Computed values

| Compound | Space group | Case | Theory | Remark | Result | observed |
|---|---|---|---|---|---|---|
| NbSiC2 | P63mc | - | PET-OMAD-S (machine-learned potential) | - | elastic constant C44 48.95 GPa; Poisson's ratio (Hill average) 0.325; longitudinal speed of sound in a polycrystal 7.765 km/s; transverse speed of sound in a polycrystal 3.950 km/s; elastic Debye temperature 572.8 K | - |
| W4S5Se3 | P3m1 | -1.5% biaxial strain in the (0001) plane | PBE0@PBE | - | calculated band gap 1.87 eV | - |
| tin tungsten oxide (SnWO<sub>5</sub>) | Pm, monoclinic | strained +5.4% in shear between [100] and [010] | DFT (PBE) | doubtful: the cells may differ in a second way, such as a distortion that only some of them made, so their differences needn't come from the stated change | mean distance to the nearest neighbour 1.899 Å | - |
| ordered Mg<sub>0.5</sub>Hg<sub>0.5</sub>Se<sub>0.5</sub>Te<sub>0.5</sub> | R3m, rhombohedral | - | DFT (PBEsol) | - | calculated smallest direct gap 0.227 eV | - |
| Ta-W-Mo compound TaW<sub>2</sub>Mo | P2/m, monoclinic | -1% uniaxial deformation along [010] | DFT (PBEsol) | - | lattice constant a 2.766 Å; lattice constant b 4.442 Å; lattice constant c 5.261 Å; density 16.82 g/cm³; mean distance to the nearest neighbour 2.727 Å; shortest distance from Mo to its first shell of neighbours 2.722 Å | - |
| strontium titanium tin oxide (Sr<sub>2</sub>TiSnO<sub>6</sub>) | P4/mmm, tetragonal | at 8 gigapascals | WC | - | calculated smallest direct gap 3.208 eV | - |
| Ca2Cr2O5 | Pbam | +2% biaxial strain in the (001) plane | r2SCAN meta-GGA | not the ground state | longest distance from O to its first shell of neighbours 1.975 Å; strain normal to the (001) plane -1.442 % | - |
| lutetium sulfide (LuS) | F-43m, cubic | - | PET-OMAD-S (machine-learned potential) | - | volume 25.3 Å³/atom | LuS (Fm-3m): volume 18.82 Å³/atom (diffraction) |